At the HSE level, β-barium metaphosphate shows a calculated minimum vertical gap between the valence and conduction bands of 7.39 eV and a calculated SOC-corrected band gap of 7.39 eV.
According to r²SCAN, HfCo2Ga5 [No. 139] has an unscreened plasma frequency of 3.71 eV, a root-mean-square Fermi velocity of 4.66 ×10⁵ m/s, a product of resistivity and mean free path of 18.0 ×10⁻¹⁶ Ω m², a plasma frequency along the direction where it is lowest of 2.97 eV, an ω_p,max of 4.03 eV and an electrical resistivity times electron mean free path (ρ·λ) for transport along the best axis of 15.1 ×10⁻¹⁶ Ω m².
At the r²SCAN level, Ti2Mn2RhIrGe2 [P-4m2] shows a calculated minimum vertical gap between the valence and conduction bands of 0.39 eV and a calculated SOC-corrected band gap of 0.40 eV.
At the r²SCAN level, Sr2ErNpN4 [No. 10] (remark: 4f levels left out) shows a distance to the convex hull of 17 meV atom⁻¹, a crystallographic density D_x of 8.23 g/cm^3 and a total mag. moment w/o 4f contribution of 0.00 μB per formula unit.
According to r²SCAN, Zn3Ga4Al [R-3m] has a ρ × λ (worst axis) of 7.00 ×10⁻¹⁶ Ω m².
At the r2SCAN+U level, K3Fe2O4 [No. 43] shows a bandgap pressure coefficient α_P of 34.9 meV/GPa, a calculated V(dE_g/dV) of -2.34 eV, a calculated derivative of the smallest direct gap with respect to ln V of -2.36 eV, a relative change in magnetic moment per unit volumetric strain, (dM/M)/(dV/V) of 0.12 and a K of 67.0 GPa.
At the r²SCAN level, MgZr2S4 [No. 10] shows an optical absorption per unit volume of a small spherical particle in water between 400 and 700 nm of 9.8 μm²/μm³ and an optical absorption per unit volume of a small spherical particle in water between 700 and 1350 nm of 23 μm²/μm³.
According to r2SCAN+rVV10, Rb2Sb4S7 [No. 14] has an atomic volume of 28.1 Å3/atom. Experiment gives it a volume of 28.39 Å³/atom (diffraction).
At the r²SCAN level, Ta4WMo3 [No. 47] shows an unscreened Drude ħω_p of 7.61 eV, a minimum unscreened plasma energy over polarizations of 7.19 eV, an energy of the lowest-lying plasmon of 14.94 eV, a localised surface plasmon Q factor (−ε_1/ε_2) for 633 nm light of 0.18, a solar absorptivity of the opaque material of 34 % and a visible light transmittance of a 10 nm film of 27 %.
At the r²SCAN level, Sc3Pd12Sn [P4/mmm] shows a mean interband ε″ (800–2500 nm) of 26.
According to r2SCAN+U, MgFeV(P2O7)2 [No. 1] has a number of electrons in occupied 2p states per O atom of 5.1 and an occupied O 2p band center relative to the valence band maximum of -4.37 eV.
According to r²SCAN, strontium sulfite [No. 62] has an electron effective mass of 1.70 mₑ.
At the r²SCAN level, Tb2InGe2 [No. 127] shows a mean interband ε″ (800–2500 nm) of 27.
At the r²SCAN level, ScMg5 [No. 123] shows a 450 nm reflectance of 80 %, a 550 nm reflectance of 78 %, a 633 nm reflectance of 78 % and a 650 nm reflectance of 78 %.
At the r²SCAN level, Cu4AuZn8 [No. 139] shows a ⟨V_Bader⟩(Cu) of 12.5 Å3, a ⟨V_Bader⟩(Au) of 21.7 Å3 and a ⟨V_Bader⟩(Zn) of 13.2 Å3.
According to r2SCAN+SOC, SrSn2GeBr8 [No. 10] has a r2SCAN band gap with spin-orbit coupling of 2.00 eV.
According to r²SCAN, NiPt3Zn2 [No. 123] has a largest local spin moment inside an integration sphere of 0.98 μB.
According to r2SCAN+rVV10, BaSr3Cu4 [No. 156] has a 5d-projected local density of states at the Fermi level per eV per barium atom of 0.83, a 4d-projected local density of states at the Fermi level per eV per strontium atom of 0.58 and a 3d-projected local density of states at the Fermi level per eV per copper atom of 0.058.
According to r2SCAN+rVV10, C10H11N3OS [P-1] has an energy separation ΔE to the next valence band of 0.00 eV.
According to r2SCAN+rVV10, Er2SiBr2 [P-3m1] (remark: 4f levels left out) has a calculated minimum vertical gap between the valence and conduction bands of 0.51 eV.
According to r²SCAN, Rb3Ba2PuO6 [No. 12] has a splitting between the top valence band and the next same-spin band of 0.00 eV.
At the r²SCAN level, cadmium hexacyanoruthenate(II) [No. 162] shows an energy separation ΔE to the next valence band of 0.00 eV.
At the r2SCAN+U level, Cd2PtPuO6 [No. 12] shows a Pu–O nearest-neighbor distance of 1.88 Å, a Pt–O nearest-neighbor distance of 1.97 Å and a Cd–O nearest-neighbor distance of 2.17 Å.
At the r2SCAN+U level, SrBiMnSbO6 [No. 7] shows a distance to the convex hull of 1 meV atom⁻¹, a crystallographic density D_x of 7.08 g/cm^3 and a formation energy E_f calculated with spin–orbit coupling (SOC) of -2.031 eV atom⁻¹.
At the r²SCAN level, Mn2WAl [No. 123] shows a Mn–Al nearest-neighbor distance of 2.60 Å and a Mn–W nearest-neighbor distance of 2.60 Å.
At the r²SCAN level, Ta6C5 [P3112] shows a N(E_F) including spin-orbit coupling of 0.26 per eV per atom and a cohesive energy including spin-orbit coupling of 8.27 eV atom⁻¹.
At the r2SCAN+U level, KMn4(PO4)3 [No. 62] shows a formation enthalpy of -2.46 eV atom⁻¹.
At the r²SCAN level, Y2Ni4ZnSi3 [No. 115] shows a V_zz(Y) of 2.81 ×10²¹ V/m², an asymmetry parameter of the electric field gradient at Y of 0.28, a V_zz(Zn) of -0.35 ×10²¹ V/m², an asymmetry parameter of the electric field gradient at Zn of 0.00, a Zn quadrupolar coupling constant C_Q (absolute value) of 1.04 MHz and a highest ν_NQR(Zn) of 0.311 MHz.
At the r²SCAN level, berthierite (FeSb2S4) [No. 62] shows an average spin moment per Fe atom including induced moments of 3.92 μB.
At the r²SCAN level, NiPt2Au [No. 123] shows a mean atoms-in-molecules (AIM) charge on Ni of 0.52 e, a mean atoms-in-molecules (AIM) charge on Pt of -0.27 e and a mean atoms-in-molecules (AIM) charge on Au of 0.01 e.
According to r²SCAN, Eu2CuS3 [No. 62] has a number of electrons in occupied 5d states per Eu atom of 1.6, a number of electrons in occupied 4f states per Eu atom of 6.6, an occupied Eu 4f band center relative to the Fermi level of -0.55 eV, a number of electrons in occupied 3d states per Cu atom of 9.6, an occupied Cu 3d band center relative to the Fermi level of -2.33 eV and a number of electrons in occupied 3p states per S atom of 4.7.
At the r²SCAN level, Ca2Sc3S6 [C2/m] shows an elastic modulus c11 of 131 GPa, an elastic modulus c12 of 34.8 GPa, an elastic modulus c13 of 38.4 GPa, an elastic modulus c22 of 133 GPa, an elastic modulus c23 of 38.8 GPa and an elastic modulus c33 of 116 GPa.